| formula | symmetry | case | functional | result | expt. |
|---|---|---|---|---|---|
| O3-NaScO2 | R-3m | +1.2% uniaxial strain along [0001] | DFT-PBE | lattice constant a 3.181 Å; lattice constant c 16.63 Å; density 3.416 g/cm³; mean distance to the nearest neighbour 2.231 Å; shortest distance from O to its first shell of neighbours 2.151 Å; longest distance from O to its first shell of neighbours 2.151 Å | unstrained NaScO2 (R-3m): a = 3.166, c = 16.27 Å (diffraction) |
| Sn2CdSeTe2 | P21/m | - | DFT-PBE | computed band gap 0.00 eV | - |
| tetragonal WCoCuAl | P4mm, No. 99 | -1% [100] uniaxial strain | DFT (r2SCAN) | lattice constant c 6.517 Å; density 10.96 g/cm³; mean distance to the nearest neighbour 2.463 Å; shortest distance from Cu to its first shell of neighbours 2.473 Å; longest distance from Cu to its first shell of neighbours 2.826 Å; mean transverse strain 0.374 % | - |
| monoclinic Si2CO6 | C2, No. 5 | +1.2% [010] uniaxial strain | DFT (LDA) | electron effective mass 0.55 m_e | - |
| trigonal MgZnO2 | P3m1, No. 156 | -2.4% [11-20] uniaxial strain, lateral dimensions fixed | rigid-ion Morse (force field) | energy relative to the unstrained cell 4.190 meV/atom; uniaxial stress, positive in tension -4.801 GPa | - |
| orthorhombic SnGeS4 | Cmmm, No. 65 | - | MACE-MPA-0 (machine-learned potential) | lowest optical phonon at the zone centre (negative if imaginary) -68.73 cm⁻¹ | - |
| MgCdTe2 | P-4m2 | +2.4% uniaxial strain along [001], other dimensions held | DFT-PBE | computed band gap 1.43 eV | - |
| orthorhombic TiGeSi2O8 | Immm, No. 71 | +2% biaxial strain parallel to (100) | hybrid DFT (HSE06) | computed band gap 3.48 eV | - |
| monoclinic CoNi3GeSi3 | Pm, No. 6 | - | DFT (r2SCAN) | density of states within about 0.2 eV of the Fermi level 0.273 states/eV per atom | - |
| cubic NaAg3Li4S4 | P-43m, No. 215 | biaxially strained by +2% in the (001) plane, cell otherwise fixed | HSEsol | computed band gap 1.92 eV | - |
| ZnIn2Se4 | I-4 | - | PET-OMAD-S (machine-learned potential) | volume 26.5 Å³/atom | volume 26.60 Å³/atom (diffraction) |
| orthorhombic Ba4BiAs | Cmcm, No. 63 | +1.5% biaxial strain parallel to (100) | DFT-PBE | longest distance from Ba to its first shell of neighbours 4.421 Å; strain normal to the (100) plane -0.749 % | - |